{"compound": "Mn4Sn2P", "space_group": "I4/mcm", "method": "DFT-PBE", "largest atomic spin magnetic moment [μB]": 2.420}
{"compound": "SnZr2CGe2", "space_group": "I-4m2", "system": "-1.5% biaxial strain in the (001) plane", "method": "DFT-r2SCAN", "atomic volume [Å3/atom]": 23.5}
{"compound": "In4TeSe2S", "space_group": "Fmm2", "method": "DFT-HSE06", "calculated electronic band gap [eV]": 0.39}
{"compound": "ScGaO3", "space_group": "R3c", "system": "at 10 GPa", "method": "revPBE", "atomic volume [Å3/atom]": 10.5}
{"compound": "ordered Ge1.5Si1.5N4", "space_group": "Pm", "system": "+1% biaxial strain in the (100) plane", "method": "DFT-PBE", "unit-cell parameter a [Å]": 7.868, "cell length b [Å]": 3.055, "unit-cell parameter c [Å]": 8.002, "calculated density [g/cm³]": 4.135, "mean nearest-neighbour distance [Å]": 1.784, "minimum first-shell distance around Ge [Å]": 1.840}
{"compound": "MgTe", "space_group": "F-43m", "expt.": "band gap = 3.6 eV", "method": "DFT-r2SCAN", "calculated electronic band gap [eV]": 3.12}
{"compound": "ordered Ga0.5Al0.5P", "space_group": "P3m1", "method": "PET-OMat-S (machine-learned potential)", "atomic volume [Å3/atom]": 20.9}
{"compound": "TiN", "system": "+0.8% biaxial strain in the (111) plane", "expt.": "unstrained TiN (Fm-3m): volume = 9.51 Å³/atom (diffraction)", "method": "PET-MAD-S 1.6 (machine-learned potential)", "atomic volume [Å3/atom]": 9.6}
{"compound": "TaVS5", "space_group": "Pm", "method": "PW91", "density of states within about 0.2 eV of the Fermi energy [states/eV per atom]": 0.487}
{"compound": "CaCoNiAs2", "space_group": "I-4m2", "method": "RPBE", "magnetic moment [Bohr magnetons per atom]": 0.20}
{"compound": "Pb2ZrTiO6", "space_group": "Pmm2", "method": "DFT-PBE", "remark": "doubtful", "electron effective mass m* [m_0]": 1.14}
{"compound": "ordered EuGa0.5Al1.5", "space_group": "R-3m", "method": "DFT-PBEsol", "formation energy from the elements [eV/atom]": -0.50}
{"compound": "SnGeSi2O8", "space_group": "C2", "system": "+2.4% biaxial strain in the (100) plane, other dimensions held", "method": "MACE-MPA-0 (machine-learned potential)", "ΔE vs. the undeformed cell [meV per atom]": 2.920, "avg. in-plane stress (+ = tension) [GPa]": 1.183}
{"compound": "ordered AlP0.75As0.25", "space_group": "Pm", "system": "+1.5% biaxial strain in the (100) plane, other dimensions held", "method": "DFT-PBEsol", "mean nearest-neighbour distance [Å]": 2.399, "minimum first-shell distance around Al [Å]": 2.380, "longest Al bond length in the first coordination shell [Å]": 2.483}
{"compound": "La2LuAlO6", "space_group": "C2/m", "system": "-1.6% uniaxial strain along [001]", "method": "DFT-r2SCAN", "hole effective mass (harmonic mean over directions) [m_0]": 1.442, "ΔE vs. the undeformed cell [meV per atom]": 2.850, "tension-positive uniaxial stress [GPa]": -4.275}
{"compound": "AlBN2", "space_group": "P-6m2", "method": "GW (G₀W₀@PBE)", "calculated minimum direct band gap [eV]": 4.254}